DFT results

DFT (r2SCAN) gives RaBa2Lu2UO9 (P-3m1) a formation energy per atom of -3.49 eV atom⁻¹. PBEsol, harmonic predicts that Ba2Be3O5 (P321, #150) has a minimum PBEsol ω_opt at Γ (< 0 if imaginary) of 86 cm-1, a highest zone-centre vibrational frequency in PBEsol neglecting LO–TO splitting of 965 cm-1, a lowest phonon frequency at cell-doubling q-points (PBEsol, negative if imaginary) of 50 cm-1, a GGA-PBEsol frequency of the leading phonon instability (negative, 0 if absent) of 0 cm-1, a highest phonon frequency calculated with PBEsol of 1040 cm-1 and an average phonon wavenumber in GGA-PBEsol of 438 cm-1. DFT (PBE) gives BaAu2Be2 (I4/mmm, #139) a volume of 20.9 A^3/atom. r2SCAN+U predicts that Li4Co5O9 (C2/m, #12) has a largest local moment of 2.35 μB and an absolute DOS spin polarization at EF of 100 %. DFT (PBEsol) gives orthorhombic KClO4 (compare: mixture) a V0 (PBEsol) of 15.22 A^3/atom and an E_f (PBEsol) of -0.763 eV atom⁻¹. Experiment gives KClO4 (Pnma) a volume of 14.80 Å³/atom (120 K, diffraction) and a formation enthalpy of -0.748 eV/atom (orthorhombic). hybrid DFT (HSE06) predicts that BC2N (R3m) has a calculated min. direct gap of 7.24 eV. hybrid DFT (HSE06) gives LiTcO4 (Fd-3m, #227) a calculated electronic band gap of 4.67 eV. DFT (r2SCAN) gives HfHg (P4/mmm, #123) a volume of 20.6 A^3/atom. DFT (r2SCAN) gives Na4SnO4 (P-1) a crystallographic density Dx of 3.42 g/cm3, an E_compound − E_competing phases of 26 meV per atom and a cohesion energy of 3.81 eV atom⁻¹. r2SCAN+rVV10 fit to orders predicts that MnZn2As2 (Pmmn) (transition: Néel) has a Weiss constant from a fit to ordered spin states of -2208 K. r2SCAN+rVV10 predicts that TlYZr3S8 (R-3m) has a crystallographic density Dx of 3.70 g/cm3, an E_compound − E_competing phases of 33 meV per atom and a cohesion energy of 5.54 eV atom⁻¹. r2SCAN+rVV10 gives UOF2 (P6_3/mmc, #194) a formation energy per atom of -3.89 eV atom⁻¹. Measurements on UOF2 (phase not stated) find a formation enthalpy of -358.3 kcal/mol (298 K).